DFT results

1. AlN in F-43m: DFT (PBE) volume 10.6 Å³/atom; vs lab value: AlN (P63mc): volume 10.43 Å³/atom (diffraction)
2. zinc germanium nitride (ZnGeN2) in No. 14: r2SCAN meta-GGA calculated band gap 1.82 eV; vs lab value: ZnGeN2 (Pna21): band gap 3.4 eV (vapor-liquid-solid grown, photoluminescence)
3. GaAl2P3 in No. 156: PBE+D3(BJ) hole mass (harmonic mean over directions) 0.291 m_e
4. rocksalt gallium phosphide: PW91 volume 17.4 Å³/atom; vs lab value: GaP (F-43m): volume 20.24 Å³/atom (diffraction)
5. hexagonal close-packed sodium: DFT (PBEsol) (remark: doubtful) volume 36.3 Å³/atom; vs lab value: volume 37.81 Å³/atom (5 K, diffraction)
6. ordered Hf0.25Ti0.75O2 in No. 21, (001) biaxial strain, ε = -1%: GFN1-xTB (tight binding) energy relative to the unstrained cell 1.311 meV/atom, mean in-plane stress, positive in tension -1.938 GPa
7. ordered In0.5Sc0.5N in No. 156: DFT (PBEsol) hole mass (harmonic mean over directions) 0.926 m_e
8. ordered CdS0.75Se0.25 in No. 6: DFT (PBEsol) lattice constant a 9.901 Å, lattice constant b 4.168 Å, lattice constant c 9.912 Å, density 5.082 g/cm³, mean distance to the nearest neighbour 2.535 Å, β of the conventional cell 93.50 °
9. manganese telluride (MnTe) in No. 63: DFT (PBEsol) longest distance from Te to its first shell of neighbours 2.825 Å
10. delafossite PdCoO2 in No. 166, at 12 GPa: DFT (PBEsol) density of states within about 0.2 eV of the Fermi level 0.169 states/eV per atom, mean Fermi velocity 5.015 10⁵ m/s
11. Sn3S2Se in C2/m: rSCAN mean electron mass 0.22 m_e
12. α-germanium telluride in No. 160, ε_[11-20] = +1%, uniaxial: DFT (PBEsol) mean transverse strain -0.284 %
13. ε-indium monoselenide, (0001) biaxial strain, ε = -2%: PBE+D3(BJ) lattice constant a 3.944 Å, lattice constant c 16.80 Å, density 5.688 g/cm³, mean distance to the nearest neighbour 2.637 Å, shortest distance from In to its first shell of neighbours 2.637 Å, longest distance from In to its first shell of neighbours 2.777 Å; vs lab value: unstrained InSe (P-6m2): a = 4.005, c = 16.64 Å (X-ray diffraction); unstrained InSe (phase not stated): density 5.55 g/cm³
14. NbW3O8 in No. 21: DFT (PBEsol) density of states within about 0.4 eV of the Fermi level 0.261 states/eV per atom
15. silica (SiO2) in No. 15, ε_[100] = -2.25%, uniaxial: GLLB-SC (remark: doubtful) hole mass (harmonic mean over directions) 3.450 m_e
16. NbSi2C3 in P3m1: DFT-LDA energy of formation 0.03 eV/atom